DFT results

Within r2SCAN meta-GGA, ScPt2Al (P63/mmc, No. 194) is found to have an intrinsic resistivity at 300 K of 25.6 μΩ cm. BaMgS2 (Cmcm, No. 63) was studied in HSE06 hybrid DFT, where its calculated Eg^dir equals 3.430 eV. NaBiHf2O6 (Imm2, No. 44) was studied in HSE06 hybrid DFT (remark: without LO-TO splitting), where its top zone-centre optical mode equals 804 cm⁻¹. Within TASK, VIrSb (F-43m) (at 2.5 GPa) is found to have a magnetization M of 0.33 μB per atom. MgNb2Ir3 (P4/mmm, No. 123) was studied in mBEEF, where its calculated band gap equals 0.00 eV. MgZnSeS (P1, No. 1) (under biaxial strain of +2.4% in the (001) plane) was studied in r2SCAN meta-GGA, where its maximum first-shell bond length around sulfur equals 2.533 angstrom and its strain component in the direction normal to (001) equals -2.063 %. MgPtTe (F-43m) was studied in DFT (PBEsol), where its cell volume per atom equals 21.1 Å³ per atom. Na2PbGeSe4 (Cm) (+1.5% biaxial strain in the (010) plane) was studied in HSE06 hybrid DFT, where its calculated band gap equals 2.09 eV. Within r2SCAN meta-GGA, Na2TeBr4I2 (C2/m) (remark: without LO-TO splitting) is found to have a top zone-centre optical mode of 184 cm⁻¹. In the lab, unstrained InSe (P63/mmc) shows a highest zone-centre phonon of 227 cm⁻¹ (micro-Raman at room temperature). Within r2SCAN+D3(BJ), β-InSe (uniaxial strain ε = -1% along [11-20]) (remark: without LO-TO splitting) is found to have a top zone-centre optical mode of 230 cm⁻¹. ZrRuPtZn (Pmmm) was studied in HSE06 hybrid DFT, where its calculated band gap equals 0.00 eV. TiNbVW (F-43m) was studied in MACE-MPA-0 (machine-learned potential) (remark: without LO-TO splitting), where its top zone-centre optical mode equals 250 cm⁻¹. SrNiAuGa (R3m) was studied in HSE06 hybrid DFT, where its average DOS within approximately ±0.2 eV of the Fermi level equals 0.450 states/eV per atom and its mean magnitude of the group velocity on the Fermi surface equals 7.261 10⁵ m/s. LiGaTe2 (I4/mcm, No. 140) was studied in PET-OMAD-S (machine-learned potential), where its wavenumber of the lowest-lying optical phonon at the Brillouin zone centre (negative if imaginary) equals -74.97 cm⁻¹. Within HSE06 hybrid DFT, SiN2 (Pa-3) (+1.5% uniaxial strain along [110]) is found to have a calculated Eg^dir of 7.133 eV. ordered Sc0.5Al0.5N (P3m1, No. 156) (under biaxial strain of -2.4% in the (0001) plane) was studied in DFT (PBEsol), where its wavenumber of the lowest-lying optical phonon at the Brillouin zone centre (negative if imaginary) equals 90.33 cm⁻¹, its κl,avg (300 K) equals 65.30 W/m·K, its lattice thermal conductivity perpendicular to the c axis at room temperature equals 81.03 W/m·K, its lattice thermal conductivity κL along c at room temperature equals 33.81 W/m·K and its average κL at room temperature (isotopically pure) equals 65.33 W/m·K. Within HSE06 hybrid DFT, Ba3Lu2S6 (I4/mmm) is found to have a calculated Eg^dir of 2.419 eV and a directionally averaged hole effective mass (harmonic mean) of 0.650 m_0. Within PET-OMat-S+D3(BJ) (machine-learned potential), WRe2S2Se4 (Cm, No. 8) is found to have a bulk modulus B of 52 GPa. W3Te4S2 (P1, No. 1) was studied in optPBE-vdW, where its cell volume per atom equals 24.8 Å³ per atom. Within r2SCAN meta-GGA, LaIrGe (P4/nmm) is found to have an average DOS within approximately ±0.4 eV of the Fermi level of 0.613 states/eV per atom and a highest Γ-point phonon frequency of the simulation cell of 228.9 cm⁻¹. As measured, SnO2 (phase not stated) has a band gap of 3.6 eV (macroscopic bulk). SnO2 (Cc) was studied in DD-RSH-CAM, where its calculated band gap equals 6.38 eV. Within DFT (PBEsol), HfWAu8 (Cmmm, No. 65) (remark: without LO-TO splitting) is found to have a top zone-centre optical mode of 170 cm⁻¹. DyRuSi3 (I4mm, No. 107) was studied in PBEsol+DMFT, where its largest long-lived d-shell local moment in the paramagnetic state equals 0.042 Bohr magnetons, its maximum instantaneous local moment of a d shell equals 1.379 Bohr magnetons and its quasiparticle mass renormalization equals 1.033. Within r2SCAN meta-GGA, WO2 (I4/mmm, No. 139) is found to have a calculated band gap of 0.00 eV. Within optPBE-vdW, AlGe (Cm, No. 8) (remark: doubtful: it includes the strain energy of another functional's geometry) is found to have an E_f of 0.04 eV atom⁻¹. Within r2SCAN meta-GGA, GaAl3N3P (Cm, No. 8) (under biaxial strain of +3% in the (010) plane) is found to have a maximum first-shell bond length around phosphorus of 2.287 angstrom and a strain component in the direction normal to (010) of -1.735 %. Within DFT (PBEsol), Cr4Ru (I4/m, No. 87) is found to have a wavenumber of the lowest-lying optical phonon at the Brillouin zone centre (negative if imaginary) of 158.5 cm⁻¹. In the lab, unstrained NiO (NaCl type, rhombohedrally distorted, R-3m) shows an ordered moment of 1.8 μB (for Ni). NiO (R-3m, No. 166) (uniaxial strain ε = -1.5% along [11-20]) was studied in DD-PBE0, where its largest on-site spin moment equals 1.420 Bohr magnetons. Within DFT-LDA, CuZnHgBS4 (I-4) is found to have a cell volume per atom of 17.2 Å³ per atom. Within HSE06 hybrid DFT, In2AlAs2Sb (Cm, No. 8) is found to have a calculated band gap of 0.78 eV. Within r2SCAN meta-GGA, RhCuTe4 (P2/m, No. 10) (2 GPa) is found to have a cell volume per atom of 24.4 Å³ per atom. MgTl2SiSe4 (I-42m, No. 121) (under biaxial strain of -1% in the (001) plane) was studied in PET-OMAD-S (machine-learned potential), where its energy difference ΔE with respect to the unstrained lattice equals 0.839 meV atom⁻¹ and its mean in-plane stress σ∥ (positive = tensile) equals -0.538 GPa.